First-principles data

Q: What does r²SCAN give for Zn$_2$ZrO$_4$ (space group R$\bar{3}$)?
A: The formation energy is -2.4 eV per atom.

Q: What does GGA-PBEsol give for Mo$_3$OsPt$_2$ (space group Pmma)?
A: The density is 16.26 g/cm³, the energy above competing phases is -29 meV/atom and the states at Fermi level is 0.58 per eV per atom.

Q: What does r²SCAN give for the (11$\bar{2}$0) ScHf surface (space group P$\bar{6}$m2)?
A: The surface energy is 1.6 J/m².

Q: What does GGA-PBEsol give for Bi$_3$O$_4$F (space group I23)?
A: The theoretical band gap is 2.5 eV.

Q: What does r²SCAN give for Rh3Al2S (space group I4/mmm)?
A: The formation energy is -0.8 eV per atom.

Q: What does vdW-DF-cx give for Sb7Te (space group R3m)?
A: The theoretical band gap is 0.0 eV.

Task: estimate the r2SCAN+rVV10 result for ordered Na$_{0.5}$Li$_{0.5}$Mg$_2$Al$_5$Te$_{10}$ (space group I$\bar{4}$).
Answer: shear modulus 15 GPa and Young's modulus 38 GPa

Task: estimate the vdW-DF3-opt2 result for LiNH$_2$ (space group P2$_1$2$_1$2).
Answer: volume 8 Å³ per atom
In experiments on LiNH2 (I-4), the volume is 8.15 Å³/atom (diffraction).

Task: estimate the r²SCAN result for the (01$\bar{1}$2) ZnSnF$_6$ surface (space group R$\bar{3}$).
Answer: adsorption energy of CO by the try's functional -0.46 eV and length of the adsorbed CO's bond 1.120 Å

Task: estimate the r²SCAN result for Gd$_{16}$ScAl$_{15}$O$_{47}$ (space group P1).
Answer: largest atomic moment 6.89 μB, magnetisation 0.00 T and lead of parallel spins over the best other order -3 meV per magnetic atom

Task: estimate the r²SCAN result for Lu$_2$Ni$_2$I (space group P6$_3$/mmc).
Answer: shear modulus 24 GPa and Young's modulus 63 GPa

Q: What does r2SCAN+rVV10 give for Sr$_3$IrO$_6$ (space group R$\bar{3}$)?
A: The density is 5.81 g/cm³, the energy above competing phases is 55 meV/atom and the cohesive energy is 5.36 eV/atom.

Task: estimate the r²SCAN result for the (1$\bar{4}$0) Na$_6$MgCd$_8$Al$_8$P$_{16}$ surface (space group P1).
Answer: surface energy 0.6 J/m²

Task: estimate the HSE06 result for Li2GaRhTi2O8 (space group P212121).
Answer: theoretical least direct gap 3.81 eV

Task: estimate the r2SCAN+D4 result for Al$_2$SiS$_2$ (space group R$\bar{3}$m).
Answer: energy above competing phases 40 meV/atom

Q: What does r²SCAN give for the (11$\bar{2}$2) CaTiTeO$_6$ surface (space group P312)?
A: The surface energy is 1.0 J/m².

Q: What does r²SCAN give for the (101) Cd$_{16}$Be$_3$SnS$_{20}$ surface (space group I$\bar{4}$) (remark: may be polar)?
A: The surface energy is 0.6 J/m².

Task: estimate the an optimally tuned hybrid (PBE-based) result for Zn$_9$Ge$_8$Ta$_2$O$_{30}$ (space group R3).
Answer: tuned share of exact exchange at short range 26.8 % and spread of the Wannier function that it's tuned on 0.97 Å²

Task: estimate the r²SCAN result for the (10$\bar{1}$2) Sc$_2$Hf$_3$Si$_3$ surface (space group P6$_3$/mcm).
Answer: surface energy 1.7 J/m²

Task: estimate the HSE06 result for ZnNiP$_2$S$_6$ (space group C2).
Answer: theoretical least direct gap 2.78 eV

Task: estimate the r²SCAN result for the (1-10) surface of CuHfRuNb7O21 (space group P1) (remark: may be polar).
Answer: surface energy 0.8 J/m²

Q: What does r2SCAN+rVV10 give for Sr$_4$Sc$_7$HfZr$_4$AsS$_{23}$ (space group P1)?
A: The density is 3.37 g/cm³ and the cohesive energy is 5.64 eV/atom.

Task: estimate the r²SCAN result for CaF₆Si (space group #176).
Answer: formation energy -3.8 eV per atom
In the lab, CaF6Si (tetragonal) shows a formation enthalpy of -2824 kJ/mol (298.15 K).

Q: What does r²SCAN give for the (111) TaAlSi surface (space group Fdd2)?
A: The surface energy is 2.0 J/m².

Q: What does r²SCAN give for the (0001) surface of CuBe3 (space group R3m)?
A: The surface energy is 2.3 J/m².

Q: What does r2SCAN+rVV10 give for CsHf$_2$OTe$_2$ (space group P4/mmm)?
A: The surface energy of the lowest termination of the easiest face is 0.35 J/m².

Q: What does r2SCAN+rVV10 give for CsCuZnHfS$_4$ (space group Ama2)?
A: The net magnetic moment is 0.0 μB per atom.

Q: What does r²SCAN give for Ir2OsAs2S4 (space group P21/c) (no spin)?
A: The formation energy is -0.6 eV per atom.

Q: What does r²SCAN give for the (102) surface of Pt11Ge6 (space group Amm2)?
A: The surface energy is 1.2 J/m².

Q: What does r2SCAN+rVV10, Reuss's bound at 300 K give for Cs$_2$GeSe$_3$ (space group C2/m)?
A: The Reuss bulk modulus at 300 K by r2SCAN is 13.3 GPa.

Task: estimate the r²SCAN result for ordered Zr$_{0.75}$Ti$_{0.25}$O$_2$ (space group Ia$\bar{3}$).
Answer: formation energy -3.5 eV per atom

Q: What does r2SCANh give for Cu$_{12}$Hg$_5$Sn$_6$BPSe$_{18}$S$_5$ (space group P1)?
A: The formation energy is -0.3 eV per atom.